hexagonal HfZrRe2Si2 [P-62m, #189] was studied in PBEsol (remark: doubtful: it includes the strain energy of another functional's geometry), where its heat of formation equals -0.8 eV/atom.
Within LAK, rhombohedral TiTaCSi [R3m, #160] (remark: doubtful: it includes the strain energy of another functional's geometry) is found to have a heat of formation of -0.5 eV/atom.
Within PBE, cubic Dy3Co6In2 [Im-3m, #229] is found to have a heat of formation of -0.1 eV/atom.
triclinic TaNbO5 [P1, #1] (P1 ordering, 33% unlike pairs) was studied in MACE-MPA-0 (machine-learned potential), where its heat of formation equals -2.9 eV/atom.
Within RPBE, orthorhombic VMoSi4 [Cmmm, #65] (remark: doubtful: it includes the strain energy of another functional's geometry) is found to have a heat of formation of -0.4 eV/atom.
Within PBE, ErCo2P [Pnma] is found to have a heat of formation of -0.7 eV/atom.
tetragonal Mg2PbPBr3 [P4/mmm, #123] was studied in PBE, where its heat of formation equals -0.9 eV/atom.
Within SevenNet-l3i5 (machine-learned potential), GeSi3O8 [P3] is found to have a heat of formation of -2.5 eV/atom.
orthorhombic V3CB2 [Amm2, #38] was studied in optB88-vdW, where its heat of formation equals -0.3 eV/atom.
Within MACE-MPA-0 (machine-learned potential), rhombohedral HfTi3O8 [R-3m, #166] is found to have a heat of formation of -3.1 eV/atom.
cubic MnCoS [P-43m, #215] was studied in revPBE (remark: doubtful: it includes the strain energy of another functional's geometry), where its heat of formation equals 0.2 eV/atom.
Within r²SCAN, Nb2SeC [Imm2] (remark: doubtful: it includes the strain energy of another functional's geometry) is found to have a heat of formation of -0.5 eV/atom.
wurtzite germanium carbide (starting prototype: wurtzite) was studied in r²SCAN, where its heat of formation equals 0.3 eV/atom.
orthorhombic ScTi2V [Pmm2, #25] was studied in r²SCAN (remark: doubtful: it includes the strain energy of another functional's geometry), where its heat of formation equals 0.2 eV/atom.
Within PBEsol, cubic potassium cadmium trifluoride is found to have a heat of formation of -2.4 eV/atom.
Within r²SCAN, tetragonal Cu2InAlSe4 [I-4, #82] (remark: doubtful: it includes the strain energy of another functional's geometry) is found to have a heat of formation of -0.7 eV/atom.
orthorhombic P2Te3 [Pnma, #62] was studied in LDA (remark: doubtful: it includes the strain energy of another functional's geometry), where its heat of formation equals 0.1 eV/atom.
Within r²SCAN, rhombohedral InAlO3 [R3c, #161] is found to have a heat of formation of -2.5 eV/atom.
Within r²SCAN, orthorhombic W2ReS6O3 [Cmmm, #65] (remark: doubtful: it includes the strain energy of another functional's geometry) is found to have a heat of formation of -0.7 eV/atom.
orthorhombic Sr2HfTiO6 [Pmm2, #25] was studied in PBEsol (remark: doubtful), where its heat of formation equals -3.3 eV/atom.
hexagonal RhCu [P-6m2, #187] was studied in r²SCAN (remark: doubtful: it includes the strain energy of another functional's geometry), where its heat of formation equals 0.1 eV/atom.
Within PBEsol, B3 beryllium telluride is found to have a heat of formation of -0.4 eV/atom.
CoCr2O4 [F-43m] was studied in PBE, where its heat of formation equals -1.7 eV/atom. In the lab, CoCr2O4 (Fd-3m) shows a formation enthalpy of -1437.5 kJ/mol, or -2.1284 eV/atom (298.15 K).
Within SevenNet-l3i5 (machine-learned potential), fergusonite yttrium orthotantalate [C2/c, #15] is found to have a heat of formation of -3.3 eV/atom. Measurements on it find a formation enthalpy of -2067 kJ/mol (powder, 298 K, oxide melt solution calorimetry).
Within PBE, rhombohedral Ni3Cu3Al2 [R-3m, #166] is found to have a heat of formation of -0.3 eV/atom.
rhombohedral CdZnSeTe [R3m, #160] was studied in PBEsol, where its heat of formation equals -0.5 eV/atom.
rhombohedral LaGaBi2O6 [R3, #146] was studied in PBE, where its heat of formation equals -1.8 eV/atom.
KAg3Li4S4 [P-43m] was studied in MACE-MPA-0 (machine-learned potential), where its heat of formation equals -0.7 eV/atom.
Within vdW-DF-cx, trigonal GaIn3N4 [P3m1, #156] is found to have a heat of formation of -0.3 eV/atom.
Within PET-MAD-S 1.6 (machine-learned potential), orthorhombic MoTl2B2 [Imm2, #44] is found to have a heat of formation of 0.7 eV/atom.
Within SCAN, rhombohedral RuCoSi4 [R-3m, #166] (remark: doubtful: it includes the strain energy of another functional's geometry) is found to have a heat of formation of -0.3 eV/atom.
Within PET-OMat-S (machine-learned potential), tetragonal Sc3GaN4 [P4/mmm, #123] is found to have a heat of formation of -1.4 eV/atom.